DFT results

Within HSE06@PBE, trigonal GaIn3P4 (P3m1) (uniaxial ε_[1-100] = +2%, ε⊥ = 0) is found to have a computed smallest direct gap of 0.974 eV. Experimentally, In0.75Ga0.25P (P63mc) has a band gap of 1.6 eV (nanostructure, 10 K, photoluminescence assigned to band-to-band emission). o-hafnium oxide (Pca21) ([100] axis strained uniaxially by +1%) was studied in PBE, where its conduction-band effective mass equals 1.81 m0. Within PBE, trigonal Cs2I9LiPb3 (P-3m1) is found to have a directional harmonic mean hole mass ⟨1/mh*⟩⁻¹ of 0.171 m0. Sn2Se3Te (P3m1) was studied in MACE-MPA-0 (machine-learned potential) (remark: doubtful: it includes the strain energy of another functional's geometry), where its enthalpy of formation equals -0.10 eV per atom. MgZnTe2 (P-4m2) (+0.8% biaxial strain in the (110) plane) was studied in PBE, where its εzz (z normal to the (110) plane) equals -0.964 %. Within PET-OMat-S (machine-learned potential), MnSb (P63/mmc) is found to have a volume of 20.1 A^3/atom. Experimentally, it has a volume of 21.57 Å³/atom (diffraction). Within PET-OMat-S (machine-learned potential), tetragonal BBiO4 (I-4) is found to have a bulk modulus of 26 GPa. monoclinic Cl4CuSb (P2/m) was studied in LDA, where its conduction-band effective mass equals 0.64 m0. Within PBEsol, orthorhombic Bi2MgO5 (Cmcm) (pressurized to 6 GPa) is found to have a volume of 14.7 A^3/atom. Within PBE, orthorhombic DyFeSn (Pnma) is found to have an enthalpy of formation of -0.34 eV per atom. L12 Fe3Pd was studied in revPBE, where its bulk modulus equals 160 GPa. Cu2O (Pn-3m) (+1.5% biaxial strain in the (001) plane) was studied in PBE (remark: without LO-TO splitting), where its highest Γ-point phonon frequency equals 614 1/cm. Experiment gives unstrained Cu2O (cuprite, Pn-3m) a highest zone-centre phonon of 605 cm⁻¹ (single crystal, infrared reflectance with Kramers-Kronig transformation). trigonal CdMn2Te3 (P3m1) ([0001] axis strained uniaxially by +1%) was studied in HSE06, where its magnetic moment per atom equals 0.00 μB per atom. Within r2SCANh, I-gold(I) bromide (+3% (001) biaxial strain) is found to have a computed bandgap energy of 2.71 eV. rutile titanium dioxide was studied in MS2 (remark: doubtful: it includes the strain energy of another functional's geometry), where its relative energy E_rel (reference: C2/m structure) equals 4.98 meV per atom. B1 zinc telluride was studied in LDA, where its bulk modulus equals 70 GPa. As measured, ZnTe (cubic ZnS type, F-43m) has a bulk modulus of 51 GPa (mean cation polyhedral modulus, equals crystal's by symmetry). monoclinic HfO4Sn (P2/c) (-3.6% (010) biaxial strain) was studied in PBE, where its volume equals 13.8 A^3/atom. Within PET-OMAD-S (machine-learned potential), wurtzite mercury telluride is found to have a G_VRH of 10.02 GPa, a VRH Young's modulus of 27.62 GPa, a c11 of 51.76 GPa, a c12 of 35.83 GPa, a c13 of 25.34 GPa and a c33 of 63.81 GPa. In the lab, HgTe (F-43m) shows a shear modulus of 14.7 GPa and a Young's modulus of 39.4 GPa (290 K, Hill average from single-crystal stiffnesses). Within PBEsol, a 2D sheet of MgO4Sn3 (both in-plane lattice constants changed by +1.5%) (remark: doubtful) is found to have an E_vac − E_CBM of 2.21 eV. Within MACE-MPA-0+D3(BJ) (machine-learned potential), cubic Hf3O8Si (P-43m) is found to have an enthalpy of formation of -3.58 eV per atom. Within PET-MAD-S 1.6 (machine-learned potential), GeSiO4 (I-4) is found to have a volume of 15.3 A^3/atom. Within SCAN, CuAu-I ordered As2GaIn (P-4m2) (+1.5% (001) biaxial strain) is found to have a strain-induced change in total energy of 3.323 meV per atom and an average in-plane normal stress (+ tensile, − compressive) of 1.514 GPa. monoclinic Al2NbO8Ta (Cm) (+0.75% (001) biaxial strain) was studied in WC, where its volume equals 12.0 A^3/atom. Within WC, CrTiNbN3 (P-3m1) is found to have a density of electronic states g(E) within roughly 0.4 eV on either side of the Fermi level of 0.459 states/eV per atom, a spin polarisation in the vicinity of the Fermi level of 0.31 % and a largest on-site spin moment of 2.029 μ_B. Within LAK, Mn2NF (R-3m) (remark: not the ground state) is found to have a magnetic moment per atom of 1.79 μB per atom. Within SCAN, hexagonal K6Se4Zn (P63mc) (remark: doubtful: it includes the strain energy of another functional's geometry) is found to have an enthalpy of formation of -1.25 eV per atom. Within PBEsol, 2H-silicon carbide (wurtzite starting geometry) is found to have a relative energy E_rel (reference: P3m1 structure) of 3.17 meV per atom. Sb4SeTe5 (P1) (-0.5% biaxial strain in the (010) plane) was studied in SevenNet-0+D3(BJ) (machine-learned potential), where its strain-induced change in total energy equals 0.207 meV per atom and its average in-plane normal stress (+ tensile, − compressive) equals -0.221 GPa. monoclinic AsGa2P (Cm) ([001] axis strained uniaxially by +1.6%) was studied in PBEsol, where its computed bandgap energy equals 0.85 eV. Measurements on unstrained AsGa2P (alloy, F-43m) find a band gap of 2.0 eV (300 K). rhombohedral CdTe2Zn (R3m) (+3.6% shear deformation between [1-100] and [0001]) was studied in PBE, where its strain-induced change in total energy equals 1.898 meV per atom and its τ equals 0.509 GPa. PbGeSe2 (P4mm) was studied in PBEsol0, where its computed bandgap energy equals 0.92 eV. Within PBE+D3(BJ), trigonal GaIn3Se4 (P3m1) (+2% (0001) biaxial strain) is found to have a lattice parameter a of 4.041 Å, a lattice parameter c of 16.38 Å, a ρ of 5.234 g/cc, a mean nearest-neighbour distance of 2.634 Å, a smallest first-neighbour distance of indium of 2.632 Å and a maximum first-shell bond length around indium of 2.795 Å.